DFT results

Compound, Symmetry, Method, Result, expt.
TiGe₂F₉, No. 2, DFT-r2SCAN, density 2.96 g/cm³; cohesive energy 4.53 eV/atom, -
Co2TiGe, Fm-3m, DFT-r2SCAN, shear modulus 99 GPa; Young's modulus 255 GPa, -
Be₃AlV₂O₈, No. 11, r²SCAN+U, shear modulus 123 GPa; Young's modulus 309 GPa, -
K₃Na(SeS)(CO₃), No. 1, DFT-r2SCAN, energy of formation -1.5 eV per atom, -
As₄Te₆, No. 82, r²SCAN+D4, volume 34 Å³ per atom, "As4Te6 (C2/m): volume = 28.35 Å³/atom (300 K, diffraction)"
Co₂HfGe(110) slab, No. 225, DFT-r2SCAN, surface energy 2.1 J/m², -
Fe6CoGe, R-3m, DFT-r2SCAN, net moment 2.2 μB per atom, -
Cu₄MgRh₃O₈, No. 166, DFT-r2SCAN, shear modulus 46 GPa; Young's modulus 126 GPa, -
MnGeTe2, Pmn21, DFT-HSE06, computed band gap 0.8 eV, -
MnAu₂Sn₃, No. 167, DFT-r2SCAN, net moment 0.0 μB per atom, -
CaSiO₂, No. 2, DFT-r2SCAN, energy of formation -2.8 eV per atom, -
CrFeAs, No. 189, DFT-r2SCAN, largest atomic moment 3.45 μB; magnetisation 0.31 T; size of the spin polarisation at Fermi level 60 %; lead of parallel spins over the best other order -109 meV per magnetic atom, "ordered moment = 0.89 μB (single crystal, for Cr, 2.5 K, single-crystal neutron diffraction)"